hexagonal LiIO3 (space group P6_3) (+1% strain applied along the [0001] axis) was studied in PET-OMat-S+D3(BJ) (machine-learned potential), where its strain energy equals 0.203 meV atom⁻¹ and its σ_uniaxial (tensile > 0) equals 0.510 GPa. Within PET-OMat-S (machine-learned potential), monoclinic ordered Sn0.125Si0.875 (space group Pm) is found to have a lowest optical-branch frequency at the BZ center (negative for an imaginary mode) of 60.05 cm-1. cubic Ca2NiWO6 (space group Fm-3m) was studied in DFT (PBEsol), where its mean atomic volume equals 11.6 Å3/atom. As measured, Ca2NiWO6 (P21/c) has a volume of 11.50 Å³/atom (diffraction). Within PBE+D3(BJ), trigonal In2SSe2 (space group P-3m1) (biaxially strained by -1% in the (0001) plane) is found to have a strain energy of 1.824 meV atom⁻¹ and a mean in-plane stress σ∥ (positive = tensile) of -1.107 GPa. Within DFT (PBE), trigonal ordered Cd0.5Zn0.5Te (space group P3m1) (biaxially strained by -0.5% in the (0001) plane) (remark: without LO-TO splitting) is found to have a highest Γ-point phonon frequency of 165 cm-1. Pd (space group Fm-3m) was studied in SevenNet-l3i5 (machine-learned potential), where its shear modulus (VRH average) equals 53.12 GPa, its polycrystalline Young's modulus (Hill) equals 144.0 GPa, its C11 equals 204.0 GPa, its C12 equals 147.3 GPa, its C44 equals 80.80 GPa and its Hill-averaged Poisson ratio equals 0.356. In experiments on it, the shear modulus is 50 GPa (fcc, 293 K), the Young's modulus is 121 GPa (fcc, 293 K, dynamic), the C11 is 226.2 GPa (280 K), the C12 is 176.1 GPa (0 K, adiabatic), the C44 is 72 GPa (cubic, single crystal, 298 K, adiabatic) and the Poisson's ratio is 0.39 (fcc, 298 K, annealed). Within DFT (PBE), rhombohedral CrMoN2 (space group R-3m) (remark: not the ground state; doubtful: it includes the strain energy of another functional's geometry) is found to have a heat of formation of -0.36 eV per atom. orthorhombic W2AgPt (space group Pmm2) was studied in WC, where its DOS near EF (about ±0.2 eV) equals 0.528 states/eV per atom and its ⟨vF⟩ equals 4.185 10⁵ m/s. Within PBE+D3, hexagonal CdTe (remark: doubtful) is found to have a ⟨ε∞⟩ of 8.871 and an orientationally averaged refractive index in the long-wavelength limit of 2.978. Experimentally, CdTe (F-43m) has a refractive index of 2.67 (infrared). Experimentally, CdTe (sphalerite, F-43m) has an electronic permittivity of 7.21. Within DFT (PBE), δ1-MoN (biaxially strained by +1.5% in the (0001) plane) is found to have a mean atomic volume of 10.5 Å3/atom. In experiments on unstrained MoN (P63mc), the volume is 10.01 Å³/atom (diffraction). monoclinic ordered Ge1.5Si1.5N4 (space group Pm) (biaxially strained by +1.5% in the (001) plane) was studied in MACE-MPA-0 (machine-learned potential), where its strain energy equals 5.737 meV atom⁻¹ and its mean in-plane stress σ∥ (positive = tensile) equals 5.200 GPa. Within DFT (PBE), Sr2HfSnO6 (space group I4/m) (at 6 GPa) (remark: doubtful) is found to have a hole conductivity effective mass (directional harmonic mean) of 2.166 m0. trigonal Te (space group P3121) (-1.5% biaxial strain in the (0001) plane) was studied in PBEsol+D3, where its strain energy equals 2.972 meV atom⁻¹ and its mean in-plane stress σ∥ (positive = tensile) equals -0.936 GPa. Within RPBE, tetragonal HfWO4 (space group P4/mmm) is found to have a mean atomic volume of 10.6 Å3/atom. Within DFT (PBEsol), gamma-Ge3N4 (space group Fd-3m) is found to have an a of 8.230 angstrom, a theoretical density of 6.528 g cm⁻³ and an average nearest-neighbor distance of 1.924 angstrom. Experiment gives it a = 8.213 Å (γ, spinel) and a density of 6.57 g/cm³ (γ, spinel). Within DFT (PBE), tetragonal NbO2 (space group I4_1/amd) is found to have a DOS near EF (about ±0.2 eV) of 0.259 states/eV per atom. Within SevenNet-l3i5 (machine-learned potential), MgHf2O5 (space group Cmcm) is found to have a K0 of 149 GPa. Within SevenNet-l3i5 (machine-learned potential), monoclinic FeCoNi2B4 (space group Pm) is found to have a heat of formation of -0.32 eV per atom. CsCu2Br3 (space group Cmcm) (+0.5% uniaxial strain along [010]) was studied in r2SCAN meta-GGA, where its effective mass of electrons equals 0.35 m0. Within DFT-LDA, tetragonal Sr2ZrNbO6 (space group P4/mmm) (remark: doubtful: it includes the strain energy of another functional's geometry) is found to have a heat of formation of -3.40 eV per atom. Within HSE06 hybrid DFT, trigonal ordered In0.5Al0.5Sb (space group P3m1) (biaxially strained by -1% in the (0001) plane) is found to have a calculated direct gap Eg,dir of 1.040 eV. Within DFT (PBE), tetragonal TiTaAl6 (space group P4/mmm) is found to have a DOS near EF (about ±0.2 eV) of 0.281 states/eV per atom. orthorhombic Cu2CdSnTe2S2 (space group Fmm2) was studied in SevenNet-l3i5 (machine-learned potential), where its mean atomic volume equals 26.0 Å3/atom. Within DFT (PBE), HfZr2GeO8 (space group I-4) is found to have a calculated Eg of 4.25 eV.